Crystal  Symmetry  System  Functional  Remark  Result  observed
Ag2ScSr  P4/mmm  -  HSEsol  -  Fermi velocity averaged over the Fermi surface 4.914 10⁵ m/s  -
AgSnGe  F-43m  -  PBEsol  doubtful  Fermi velocity averaged over the Fermi surface 9.103 10⁵ m/s  -
Al3Ba  Pmmm  -  PBEsol  doubtful  Fermi velocity averaged over the Fermi surface 7.595 10⁵ m/s  -
B19 TiAu  Pmma  +1.5% biaxial strain in the (001) plane  PBEsol  -  Fermi velocity averaged over the Fermi surface 3.065 10⁵ m/s; degree of spin polarisation around E_F 11.37 %; highest spin moment of any atom 0.485 Bohr magnetons; strain energy E_s 5.511 meV per atom; average in-plane stress (σ_xx + σ_yy)/2 (tensile > 0) 3.297 GPa  unstrained TiAu (orthorhombic Pmma): ordered moment 0.15 μB (for Ti, neutron diffraction)
Sn2LaMg  P4/mmm  -  rev-vdW-DF2  doubtful  Fermi velocity averaged over the Fermi surface 6.110 10⁵ m/s  -
AlCa3  Pm-3m  -  vdW-DF3-opt1  -  Fermi velocity averaged over the Fermi surface 2.156 10⁵ m/s  -
Ti2PdAg  P4/mmm  -  r²SCAN  -  Fermi velocity averaged over the Fermi surface 3.200 10⁵ m/s  -
PtBi2  Fm-3m  -  optB88-vdW  doubtful  Fermi velocity averaged over the Fermi surface 7.993 10⁵ m/s  -
InAg2Ni  I4/mmm  -  PBEsol  doubtful  Fermi velocity averaged over the Fermi surface 8.245 10⁵ m/s  -
SnCuAg  I4mm  -  HSE06  doubtful  Fermi velocity averaged over the Fermi surface 11.89 10⁵ m/s  -
Al3Ge  Pm-3m  -  HSE06  doubtful  Fermi velocity averaged over the Fermi surface 12.29 10⁵ m/s  -
AgSb  I41/amd  -  rVV10  doubtful  Fermi velocity averaged over the Fermi surface 8.272 10⁵ m/s  -
RuIr  Pmmn  -  BEEF-vdW  doubtful  Fermi velocity averaged over the Fermi surface 5.518 10⁵ m/s  -
L12 Ni3Ge  -  -  rVV10  -  Fermi velocity averaged over the Fermi surface 1.378 10⁵ m/s  -
SnAuAs  P3m1  -  HSE06  doubtful  Fermi velocity averaged over the Fermi surface 10.15 10⁵ m/s  -
IrGe2  P6/mmm  -  HISS+SOC  doubtful  Fermi velocity averaged over the Fermi surface 6.533 10⁵ m/s  -
ZnRh3  P4/mmm  -  r2SCAN+SOC  doubtful  Fermi velocity averaged over the Fermi surface 3.146 10⁵ m/s  -
Ga2Zr  P6/mmm  under +4.5% shear between [0001] and [11-20]  HSE06  doubtful  Fermi velocity averaged over the Fermi surface 5.523 10⁵ m/s  -
InAl3  Cmmm  -  PBEsol  doubtful  Fermi velocity averaged over the Fermi surface 12.03 10⁵ m/s  -
WTa2Pt  P4/mmm  on the lattice of WMo2Pt  AM05  doubtful  Fermi velocity averaged over the Fermi surface 4.637 10⁵ m/s  -
SiSn  R-3m  -1% uniaxial strain along [0001]  r²SCAN  doubtful  Fermi velocity averaged over the Fermi surface 4.468 10⁵ m/s  -
MgScZr  P3m1  -  PBEsol  doubtful  Fermi velocity averaged over the Fermi surface 2.118 10⁵ m/s  -
RuLu2Ca  P4/mmm  -  optB88-vdW  doubtful  Fermi velocity averaged over the Fermi surface 2.696 10⁵ m/s  -
SnCdAg  I4mm  -  PBEsol  doubtful  Fermi velocity averaged over the Fermi surface 10.81 10⁵ m/s  -
SnLa3  Pm-3m  -  WC  doubtful  Fermi velocity averaged over the Fermi surface 3.215 10⁵ m/s  -
MgP  P-6m2  -  PBEsol  doubtful  Fermi velocity averaged over the Fermi surface 6.385 10⁵ m/s  -
InY2S  R-3m  using the Sc2InS cell parameters  optB88-vdW  doubtful  Fermi velocity averaged over the Fermi surface 4.367 10⁵ m/s  -
CaLa2Ru  P4/mmm  -  HSE06  doubtful  Fermi velocity averaged over the Fermi surface 3.372 10⁵ m/s  -
VAgGa2  P4/mmm  -  WC  doubtful  Fermi velocity averaged over the Fermi surface 3.931 10⁵ m/s  -
SnZr  P4/mmm  -  HSE06  doubtful  Fermi velocity averaged over the Fermi surface 5.504 10⁵ m/s  -
SnCu2Ca  R-3m  using the CaPd2Sn cell parameters  HSE06  doubtful  Fermi velocity averaged over the Fermi surface 9.641 10⁵ m/s  -
Ga2MnV  F-43m  -  rSCAN  -  Fermi velocity averaged over the Fermi surface 2.298 10⁵ m/s  -